GGA-PBEsol predicts that trigonal GaAuS2 [P-3m1, No. 164] has a density of states within about 0.2 eV of the Fermi energy of 0.332 states/eV per atom and a ⟨vF⟩ of 4.387 10⁵ m/s.
PBE+D3(BJ) gives wurtzite AlAs [P63mc] a volume per atom of 22.8 Å³ per atom. In the lab, AlAs (F-43m) shows a volume of 22.67 Å³/atom (diffraction).
GGA-PBEsol predicts that trigonal Sn6O [P-31c, No. 163] has a density of states within about 0.4 eV of the Fermi energy of 0.483 states/eV per atom.
r2SCAN meta-GGA predicts that Zn2SSe [P-4m2] has a volume per atom of 21.0 Å³ per atom.
GGA-PBE gives Mn3RhN [Pm-3m] a density of states within about 0.2 eV of the Fermi energy of 1.382 states/eV per atom.
GGA-PBEsol predicts that orthorhombic HgZnSTe [Pmm2, No. 25] (shear strain of +3% between the [100] and [001] directions) (remark: without LO-TO splitting) has a highest phonon wavenumber at q = 0 (without LO–TO splitting) of 243 cm⁻¹.
HSE03 gives trigonal AlIn2As3 [P3m1, No. 156] a computed bandgap of 0.89 eV.
GGA-PBE gives orthorhombic MnDySi [Pnma, No. 62] a computed bandgap of 0.00 eV.
PBEsol0 gives hexagonal AlInO3 [P63/mmc, No. 194] (+1% [0001] uniaxial strain) a computed lowest direct bandgap of 4.940 eV.
HSE06@PBE predicts that monoclinic Cd2Mg2Se3Te [Cm, No. 8] ((001) in-plane biaxial strain of -1.2%) has a computed bandgap of 1.70 eV.
GGA-PBEsol gives monoclinic TaLaO4 [P2/c, No. 13] (-0.5% [001] uniaxial strain) a volume per atom of 13.5 Å³ per atom. In the lab, unstrained TaLaO4 (Cmc21) shows a volume of 13.61 Å³/atom (diffraction).
GGA-PBEsol predicts that Pb2HfTiO6 [P4mm] (remark: doubtful) has an electron band mass of 0.47 m_e.
GGA-PBE gives monoclinic Ni3PdSi4 [Pm, No. 6] (ε = +2.4% along [001], all other strain components zero) a density of states within about 0.2 eV of the Fermi energy of 0.290 states/eV per atom.
GGA-PBEsol predicts that trigonal Bi2PbHg [P3m1, No. 156] has an enthalpy of formation of 0.21 eV atom⁻¹.
GGA-PBEsol predicts that a 2D sheet of Bi2SeTe2 (remark: doubtful) has an electron affinity χ of 4.84 eV.
AM05 predicts that YP [Fm-3m] has a bulk modulus B0 of 90 GPa.
PET-OMat-S (machine-learned potential) predicts that cubic BiMnSr2O6 [Fm-3m, No. 225] has a Hill-averaged shear modulus GH of 60.62 GPa, a Hill-averaged Young's modulus of 156.9 GPa, a C11 of 224.4 GPa, a C12 of 78.09 GPa and a C44 of 53.45 GPa.
PBE+D3(BJ) gives PtSSe [P-6m2] a computed bandgap of 0.00 eV.
GGA-PBE gives rhombohedral ordered IrGe0.25Si0.75 [R3, No. 146] (remark: doubtful: it includes the strain energy of another functional's geometry) an enthalpy of formation of -0.43 eV atom⁻¹.
SevenNet-0 (machine-learned potential) gives hexagonal Sn6Re6Sc [P6/mmm, No. 191] a volume per atom of 19.2 Å³ per atom.
GGA-PBEsol gives a sheet of PbBr2 an IP of 6.93 eV.
r2SCAN meta-GGA predicts that rhombohedral Bi [R-3m] (-0.5% biaxial strain in the (0001) plane) has an out-of-plane strain normal to (0001) of 0.804 %.
r2SCAN meta-GGA gives rhombohedral ZnCd2MgO4 [R3m, No. 160] an electron band mass of 0.17 m_e.
GGA-PBE gives layered perovskite RuSr2O4 (+1% [100] uniaxial strain) a computed bandgap of 0.00 eV.
RPBE gives chalcopyrite BeGeP2 (-1.5% [001] uniaxial strain) an E(ε) − E(0) of 1.608 meV atom⁻¹ and an applied uniaxial stress (σ > 0 for tension) of -1.828 GPa.
rev-vdW-DF2 predicts that orthorhombic ordered CdS0.5Se0.5 [Amm2, No. 38] has a volume per atom of 23.1 Å³ per atom.
GGA-PBEsol predicts that CdZnGa4O8 [F-43m] (+1% uniaxial strain along [001]) has a crystallographic density Dx of 6.326 g/cm3, a mean nearest-neighbour distance of 2.002 angstrom, a shortest Ga–neighbor distance in the first coordination shell of 1.982 angstrom, a distance from Ga to its farthest first-shell neighbor of 2.042 angstrom and a mean transverse strain ε_trans of -0.406 %.
PBE+U gives Gd3Y3Fe23 [R3m] a cell parameter a of 8.516 angstrom and a lattice constant c of 20.87 angstrom.
MEAM (force field) gives AlN ((11-20) in-plane biaxial strain of +0.8%) an E(ε) − E(0) of 1.296 meV atom⁻¹ and an average of the two in-plane principal stresses (tension taken as positive) of 2.529 GPa.
r2SCAN meta-GGA gives cubic ReBaO3 [Pm-3m, No. 221] ((111) in-plane biaxial strain of +1.5%) a density of states within about 0.2 eV of the Fermi energy of 0.613 states/eV per atom.
DFT-LDA gives cubic Mg3Zr [Pm-3m, No. 221] a density of states within about 0.2 eV of the Fermi energy of 0.919 states/eV per atom and a ⟨vF⟩ of 3.426 10⁵ m/s.
GGA-PBE gives monoclinic ordered Zr0.5Ti0.5O2 [P2/c, No. 13] a cell parameter a of 5.516 angstrom, a unit-cell edge length b of 5.532 angstrom, a lattice constant c of 5.829 angstrom, a crystallographic density Dx of 4.287 g/cm3, a mean nearest-neighbour distance of 1.962 angstrom and an interaxial angle β in the conventional cell of 117.8 deg. As measured, Zr0.5Ti0.5O2 (orthorhombic, Pbcn) has a density of 5.15 g/cm³ (theoretical density from unit cell).